Calculated properties

1. rhombohedral ScAgO2 (R-3m): hybrid DFT (HSE06) mean atomic volume 17.9 Å³ per atom
2. TaCoIr2 (I-4m2): MACE-MPA-0 (machine-learned potential) mean atomic volume 14.3 Å³ per atom
3. Ga3AlAsSb3 (Cm): DFT (r2SCAN) mean atomic volume 27.4 Å³ per atom
4. monoclinic ZrLi2RbCsSe4 (P2): PET-OMAD-S+D3(BJ) (machine-learned potential) mean atomic volume 27.6 Å³ per atom
5. rhombohedral NiPdO2 (R-3m), -1% (0001) biaxial strain: DFT (r2SCAN) mean atomic volume 10.4 Å³ per atom
6. trigonal PtLaI (P-3m1), +1.5% (0001) biaxial strain: rev-vdW-DF2 mean atomic volume 33.5 Å³ per atom
7. InGaTe2 (P3m1), +1.2% biaxial strain in the (0001) plane: PET-OMat-S+D3(BJ) (machine-learned potential) mean atomic volume 32.9 Å³ per atom
8. rhombohedral AlGaSb2 (R3m): DFT (r2SCAN) mean atomic volume 29.2 Å³ per atom
9. trigonal Al2B6N5P3 (P3m1), -3% (0001) biaxial strain: DFT (r2SCAN) mean atomic volume 8.8 Å³ per atom
10. trigonal Zr3S3Se2Te (P3m1), -0.8% (0001) biaxial strain: r2SCAN+D3(BJ)+SOC mean atomic volume 24.6 Å³ per atom
11. cubic AgNaTe (F-43m): rSCAN mean atomic volume 27.2 Å³ per atom
12. tetragonal CdLiCsSe2 (I-4m2): hybrid DFT (HSE06) mean atomic volume 29.1 Å³ per atom
13. orthorhombic CuBa2O3 (Immm): r2SCAN+rVV10 mean atomic volume 16.8 Å³ per atom
14. orthorhombic LiNaK2SSe (Pmm2): r2SCAN+D3(BJ) mean atomic volume 24.6 Å³ per atom
15. tetragonal perovskite TiBaO3: r2SCAN+D3(BJ) mean atomic volume 12.8 Å³ per atom [expt.: volume 12.86 Å³/atom (diffraction)]
16. cubic AlFe3 (Fm-3m), +1% (001) biaxial strain: SCAN mean atomic volume 11.7 Å³ per atom
17. tetragonal CuMg4Si (I422): HSE12 mean atomic volume 18.7 Å³ per atom
18. orthorhombic Bi2OS2 (Ibam): r2SCAN+D3(BJ) mean atomic volume 21.6 Å³ per atom
19. monoclinic ZnTeO4 (P2/c): DFT (PBEsol) mean atomic volume 11.2 Å³ per atom
20. monoclinic LiTa2 (P21/m), 10 GPa: hybrid DFT (HSE06) mean atomic volume 16.0 Å³ per atom
21. orthorhombic WMo3N2 (Pmm2): DFT (PBEsol) mean atomic volume 11.8 Å³ per atom
22. Cu2Al (Fm-3m): optB88-vdW mean atomic volume 15.2 Å³ per atom
23. MgZnO2 (R3m), -1% biaxial strain in the (0001) plane: DFT (r2SCAN) mean atomic volume 11.7 Å³ per atom
24. Pb2InNbO6 (Fm-3m): r2SCAN+rVV10+SOC mean atomic volume 13.7 Å³ per atom